Simulation summary

dicobalt silicide (Fm-3m, no. 225), (001) biaxial strain, ε = -2% by GGA-PBEsol (remark: without LO-TO splitting) => ω<sub>max</sub>(Γ) 453 cm^-1
Pb<sub>2</sub>Ge<sub>3</sub>C (Cm, no. 8) by GGA-PBEsol (remark: without LO-TO splitting) => ω<sub>max</sub>(Γ) 598 cm^-1
Ir<sub>3</sub>CuAl<sub>4</sub> (P4/mmm, no. 123) by HSE06 (remark: without LO-TO splitting) => ω<sub>max</sub>(Γ) 450 cm^-1
In<sub>3</sub>Al<sub>2</sub>Sb<sub>2</sub>As<sub>3</sub> (R3m, no. 160) by r²SCAN (remark: without LO-TO splitting) => ω<sub>max</sub>(Γ) 358 cm^-1
TiV<sub>2</sub>CN<sub>2</sub> (P3m1, no. 156) by PET-OMat-S (machine-learned potential) (remark: without LO-TO splitting) => ω<sub>max</sub>(Γ) 719 cm^-1
Hg<sub>4</sub>SeTe<sub>3</sub> (I-42m, no. 121) by PET-OMAD-S (machine-learned potential) (remark: without LO-TO splitting) => ω<sub>max</sub>(Γ) 156 cm^-1
PtCd<sub>5</sub> (Cmmm, no. 65), constrained to the PtAu<sub>5</sub> lattice by r²SCAN (remark: without LO-TO splitting) => ω<sub>max</sub>(Γ) 190 cm^-1
Zn<sub>5</sub>S<sub>4</sub>Se (Imm2, no. 44) by Stillinger-Weber (force field) (remark: without LO-TO splitting) => ω<sub>max</sub>(Γ) 464 cm^-1
Ti2FeH2 (I4/mmm) by LDA (remark: without LO-TO splitting) => ω<sub>max</sub>(Γ) 1327 cm^-1
Bi<sub>2</sub>Se<sub>2</sub>Te (I4/mmm, no. 139) by HISS (remark: without LO-TO splitting) => ω<sub>max</sub>(Γ) 193 cm^-1; vs expt.: Bi2Se2Te (rhombohedral tetradymite-type, R-3m): highest zone-centre phonon = 159 cm⁻¹ (300 K, polarised micro-Raman)
GaAlP<sub>2</sub> (C2/m, no. 12) by GGA-PBEsol (remark: without LO-TO splitting) => ω<sub>max</sub>(Γ) 463 cm^-1
CaInLiS3 (C2/m) by PET-MAD-S 1.6 (machine-learned potential) (remark: without LO-TO splitting) => ω<sub>max</sub>(Γ) 415 cm^-1
ZrNb<sub>3</sub>C<sub>3</sub> (R3m, no. 160) by PET-OMat-S (machine-learned potential) (remark: without LO-TO splitting) => ω<sub>max</sub>(Γ) 634 cm^-1
digallium pentatelluride (I4/m, no. 87), (001) biaxial strain, ε = +1.2% by GGA-PBEsol (remark: without LO-TO splitting) => ω<sub>max</sub>(Γ) 231 cm^-1
rock-salt cadmium selenide, (110) biaxial strain, ε = +1.2% by PET-MAD-S 1.6 (machine-learned potential) (remark: without LO-TO splitting) => ω<sub>max</sub>(Γ) 101 cm^-1; vs expt.: unstrained CdSe (wurtzite, P63mc): zone-centre TO phonon = 166 cm⁻¹ (A1 (E parallel to c))
AuCuBr<sub>6</sub> (R-3, no. 148) by SG4 (remark: without LO-TO splitting) => ω<sub>max</sub>(Γ) 201 cm^-1
LiYCl4 (C2/m), +1% uniaxial strain along [010] by PET-OMat-S+D3(BJ) (machine-learned potential) (remark: without LO-TO splitting) => ω<sub>max</sub>(Γ) 308 cm^-1
Sr2ZnSe2F2 (P-4m2) by WC (remark: without LO-TO splitting) => ω<sub>max</sub>(Γ) 307 cm^-1
Pb<sub>2</sub>Sn<sub>2</sub>SSe<sub>3</sub> (Pmm2, no. 25), uniaxial strain ∥ [010]: -0.75% by r²SCAN (remark: without LO-TO splitting) => ω<sub>max</sub>(Γ) 192 cm^-1
HfCuZn6 (P4/mmm) by SevenNet-0 (machine-learned potential) (remark: doubtful: it relaxed to a cell whose proportions differ from the given one's by over 8%; without LO-TO splitting) => ω<sub>max</sub>(Γ) 170 cm^-1
Cd<sub>5</sub>ZnSeS<sub>3</sub>Te<sub>2</sub> (Cm, no. 8), ε<sub>biax</sub> = -3% in the (010) plane, all other strains zero by r²SCAN (remark: without LO-TO splitting) => ω<sub>max</sub>(Γ) 317 cm^-1
Ca<sub>3</sub>CdO<sub>4</sub> (Pmmm, no. 47), ε<sub>biax</sub> = -1.5% in the (001) plane, all other strains zero by r2SCAN+D3(BJ)-ATM (remark: without LO-TO splitting) => ω<sub>max</sub>(Γ) 483 cm^-1
Ca<sub>2</sub>Cu<sub>3</sub>Si (R-3m, no. 166) by HISS (remark: without LO-TO splitting) => ω<sub>max</sub>(Γ) 253 cm^-1
Cs<sub>2</sub>Al<sub>2</sub>As<sub>2</sub>S (C2/m, no. 12), pressure: 4 GPa by r²SCAN (remark: without LO-TO splitting) => ω<sub>max</sub>(Γ) 460 cm^-1